DFT results

DFT (PBEsol) predicts that tetragonal Cu8NiPt (No. 83) (remark: without LO-TO splitting) has a highest zone-center phonon frequency of 255 cm-1.
PET-OMat-S (machine-learned potential) gives Al2PAs (R-3m) (remark: without LO-TO splitting) a highest zone-center phonon frequency of 333 cm-1.
DFT (PBEsol) predicts that monoclinic CdHgPb2S3Se (No. 6) (remark: without LO-TO splitting) has a highest zone-center phonon frequency of 294 cm-1.
r2SCAN meta-GGA predicts that rhombohedral AlGa2InO6 (No. 148) (+0.75% (0001) biaxial strain) (remark: without LO-TO splitting) has a highest zone-center phonon frequency of 687 cm-1.
DFT (PBEsol) gives γ′-Ni3Al (Pm-3m) (+3.6% biaxial strain in the (110) plane, other dimensions held) (remark: without LO-TO splitting) a highest zone-center phonon frequency of 315 cm-1.
Tersoff (force field) predicts that rhombohedral Ge7Si3 (No. 160) (-1% (0001) biaxial strain) (remark: without LO-TO splitting) has a highest zone-center phonon frequency of 509 cm-1.
When unstrained SrO (Fm-3m) is measured, the highest zone-centre phonon is 224.2 cm⁻¹ (TO mode). r2SCAN meta-GGA predicts that rock-salt SrO (Fm-3m) (+0.75% uniaxial strain along [001]) (remark: without LO-TO splitting) has a highest zone-center phonon frequency of 222 cm-1.
MACE-MPA-0 (machine-learned potential) gives rhombohedral TiZr4 (No. 166) (remark: without LO-TO splitting) a highest zone-center phonon frequency of 123 cm-1.
DFT (PBEsol) gives orthorhombic Ag3AuCa4Sb4 (No. 44) (remark: without LO-TO splitting) a highest zone-center phonon frequency of 211 cm-1.
DFT (PBEsol) predicts that trigonal In2Pd3 (No. 164) (remark: without LO-TO splitting) has a highest zone-center phonon frequency of 195 cm-1.
HSE06 hybrid DFT gives tetragonal AlIn2NP2 (No. 119) (remark: without LO-TO splitting) a highest zone-center phonon frequency of 492 cm-1.
PET-OMat-S (machine-learned potential) gives cubic InTa3 (No. 223) (remark: without LO-TO splitting) a highest zone-center phonon frequency of 212 cm-1.
In the lab, CaSi2 (layered Zintl phase, R-3m) shows a highest zone-centre phonon of 415 cm⁻¹ (powder, Raman spectroscopy). SevenNet-0 (machine-learned potential) gives AlB2-type CaSi2 (remark: without LO-TO splitting) a highest zone-center phonon frequency of 273 cm-1.
DFT (PBEsol) predicts that VPtGe (P21/m) (+4.5% biaxial strain in the (100) plane) (remark: without LO-TO splitting) has a highest zone-center phonon frequency of 283 cm-1.
HSE06 hybrid DFT predicts that Nb2Ta (C2/m) (+1.5% uniaxial strain along [100]) (remark: without LO-TO splitting) has a highest zone-center phonon frequency of 192 cm-1.
PET-OMAD-S (machine-learned potential) gives tetragonal RuTi2Zn (No. 123) ([001] axis strained by +2%, remaining dimensions unchanged) (remark: without LO-TO splitting) a highest zone-center phonon frequency of 287 cm-1.
PET-MAD-S 1.6 (machine-learned potential) gives trigonal AlO3Sn (No. 162) (remark: without LO-TO splitting) a highest zone-center phonon frequency of 747 cm-1.
GAM gives tetragonal Cd2HgSe4Zn (No. 115) (remark: without LO-TO splitting) a highest zone-center phonon frequency of 180 cm-1.
Experimentally, AsIn (P63mc) has a highest zone-centre phonon of 217.2 cm⁻¹ (nanostructure, 78 K, Raman scattering). GFN1-xTB (tight binding) gives wurtzite AsIn (No. 186) ([11-20] axis strained by +2%, remaining dimensions unchanged) (remark: without LO-TO splitting) a highest zone-center phonon frequency of 225 cm-1.
DFT (PBEsol) predicts that orthorhombic CN2Nb2W (No. 38) (remark: without LO-TO splitting) has a highest zone-center phonon frequency of 636 cm-1.
r2SCAN meta-GGA gives tetragonal As4Be2SiSn (No. 82) (-1.6% (110) biaxial strain) (remark: without LO-TO splitting) a highest zone-center phonon frequency of 571 cm-1.
DFT (PBEsol) gives Cu7Si (Fm-3m) (-0.5% uniaxial strain along [110]) (remark: without LO-TO splitting) a highest zone-center phonon frequency of 291 cm-1.
HSE06 hybrid DFT gives NiAs-type AlP (under 2 GPa pressure) (remark: without LO-TO splitting) a highest zone-center phonon frequency of 471 cm-1.
DFT (PBEsol) predicts that tetragonal Cd2CsP2Rb (No. 99) (+1.6% (001) biaxial strain) (remark: without LO-TO splitting) has a highest zone-center phonon frequency of 238 cm-1.
PET-MAD-S 1.6 (machine-learned potential) predicts that Zr3N2 (R-3m) (at 4.5 GPa) (remark: without LO-TO splitting) has a highest zone-center phonon frequency of 466 cm-1.
EAM (force field) predicts that TiCu4Al (Cmmm) (remark: without LO-TO splitting) has a highest zone-center phonon frequency of 284 cm-1.
DFT (PBEsol) predicts that orthorhombic Ge2NbSi2W (No. 65) (remark: without LO-TO splitting) has a highest zone-center phonon frequency of 363 cm-1.
PET-OMAD-S (machine-learned potential) predicts that rhombohedral B2NP (No. 160) (remark: without LO-TO splitting) has a highest zone-center phonon frequency of 994 cm-1.
DFT (PBEsol) gives Sn4SSeTe2 (R3m) (on the lattice of Pb4SSeTe2) (remark: without LO-TO splitting) a highest zone-center phonon frequency of 177 cm-1.
r2SCAN+D3(BJ)-ATM predicts that tetragonal Mg5S4Te (No. 119) (-1% (001) biaxial strain) (remark: without LO-TO splitting) has a highest zone-center phonon frequency of 402 cm-1.
r2SCAN meta-GGA gives trigonal Be2PbTe4Zn (No. 156) (remark: without LO-TO splitting) a highest zone-center phonon frequency of 424 cm-1.
r2SCAN+rVV10 predicts that trigonal S4Se2Ti3 (No. 156) (remark: without LO-TO splitting) has a highest zone-center phonon frequency of 387 cm-1.